First-principles data

r2SCAN run on Mn3Zn11 [Immm] finished: volume = 14.7 Å³ per atom
r2SCAN run on Ti2VGe2 [P4/mbm] finished: volume = 15.4 Å³ per atom
r2SCAN run on tetragonal molybdenum digermanide finished: volume = 15.0 Å³ per atom; vs measured: MoGe2 (Pnma): volume = 15.65 Å³/atom (diffraction)
r2SCAN run on Ga8Ag3Tb3 [Immm, orthorhombic] finished: volume = 18.8 Å³ per atom
r2SCAN run on Mg2AlSbN4 [Pmn21] finished: volume = 12.5 Å³ per atom
r2SCAN run on quaternary Heusler SnNiCoMn [F-43m, cubic] finished: volume = 13.8 Å³ per atom
r2SCAN run on Mg6SeS5 [C2/m, monoclinic] finished: volume = 18.1 Å³ per atom
r2SCAN run on Zr2PS [R3m, rhombohedral] finished: volume = 18.4 Å³ per atom
HSE06 run on CuSm2RbS4 [Cmcm, orthorhombic] finished: volume = 24.7 Å³ per atom; vs measured: volume = 24.17 Å³/atom (diffraction)
r2SCAN run on SnTiCa2Si2O10 [P-1, triclinic] finished: volume = 11.9 Å³ per atom
r2SCAN+rVV10 run on Cd4SeS3 [Pmn21, orthorhombic] finished: volume = 25.8 Å³ per atom
r2SCAN run on Pr3TlO6 [Cmc21, orthorhombic] finished: volume = 16.2 Å³ per atom
r2SCAN+rVV10 run on BiDy3O4Cl4 [Amm2, orthorhombic] finished: volume = 17.1 Å³ per atom
HSEsol run on chalcopyrite magnesium germanium arsenide finished: volume = 24.1 Å³ per atom
r2SCAN+rVV10 run on cinnabar (HgS) [P3221] finished: volume = 23.8 Å³ per atom; vs measured: volume = 23.55 Å³/atom (diffraction)
r2SCAN run on AlMn3V2 [P-3m1, trigonal] finished: volume = 13.6 Å³ per atom
r2SCAN run on AlV5C2 [Immm, orthorhombic] finished: volume = 11.4 Å³ per atom
r2SCAN+rVV10 run on SnBeAg2S4 [I-42m, tetragonal] finished: volume = 20.8 Å³ per atom
r2SCAN run on TaNb2Ga [Cmmm] finished: volume = 17.4 Å³ per atom
r2SCAN run on HfMgB4 [P6/mmm, hexagonal] finished: volume = 9.8 Å³ per atom
r2SCAN+rVV10 run on Y7Hg2Te2 [Imm2] finished: volume = 28.7 Å³ per atom
r2SCAN+rVV10 run on Cs3SbS3 [P213, cubic] finished: volume = 38.1 Å³ per atom
r2SCAN run on BiHf [Cmcm, orthorhombic] finished: volume = 24.6 Å³ per atom
r2SCAN run on RuSr3NaO6 [R-3c, rhombohedral] finished: volume = 14.0 Å³ per atom; vs measured: volume = 13.94 Å³/atom (diffraction)